GW (G0W0@PBEsol) predicts that c-hafnia has a theoretical min. direct gap of 5.363 eV. When HfO2 (monoclinic, P21/c) is measured, the smallest direct gap is 5.61 eV (powder, 300 K, diffuse reflectance).